Experiment gives unstrained Ba3V2O8 (R-3m) a volume of 15.88 Å³/atom (diffraction). gurimite (barium orthovanadate) (ε_biax = -0.5% in the (0001) plane) was studied in BLYP, where its average volume per atom equals 16.9 Å3/atom.